delafossite AgAlO2 (R-3m): calculated and measured properties

### Highest zone-center phonon (calculated without LO-TO splitting)
| source | value | notes |
|---|---|---|
| measured | 711 cm⁻¹ | 3-layer polytype, powder, Raman |
| SevenNet-0 (machine-learned potential) | 629 cm⁻¹ | calculated |
| HSE06 | 716 cm⁻¹ | calculated |
| SG4 | 692.2 cm⁻¹ | calculated |
| PET-OMAD-S (machine-learned potential) | 683.2 cm⁻¹ | calculated |
| r2SCAN+D4 | 720.2 cm⁻¹ | calculated |
| PBEsol | 695 cm⁻¹ | calculated |
| LDA | 718.1 cm⁻¹ | calculated |
| PBE | 670.4 cm⁻¹ | calculated |
| PET-OMat-S (machine-learned potential) | 665.7 cm⁻¹ | calculated |
| r²SCAN | 712.5 cm⁻¹ | calculated |